Computed values

DFT (PBEsol) run on CuGaAl (R-3m) finished: calculated band gap = 0.00 eV
WC run on WO3 (P4/nmm), -3% biaxial strain in the (110) plane finished: calculated band gap = 0.59 eV; vs experiment: WO3 (P21/c): band gap 2.8 eV (n-type)
HSE06@PBE run on Ge2HfZrO6 (P4/mmm) finished: calculated band gap = 2.75 eV
HSE06@PBE run on CsY2CAs (P4mm), -1% equibiaxial strain in (001) finished: calculated band gap = 1.17 eV
PBEsol0 run on GeSi5 (P3m1), at 3 GPa finished: calculated band gap = 1.70 eV
PW91 run on SnAs2S2Te2 (I-4m2), same cell size and shape as SnIn2S2Te2 finished: calculated band gap = 0.00 eV
DFT (LDA) run on TaSi2 (I4/mmm), on the lattice of WSi2 finished: calculated band gap = 0.00 eV; vs experiment: unstrained TaSi2 (P6422): band gap 0 eV (a metal, no gap)
DFT (PBE) run on Ba2LaFe3O9 (P-3m1), +2% strain applied along the [11-20] axis finished: calculated band gap = 0.00 eV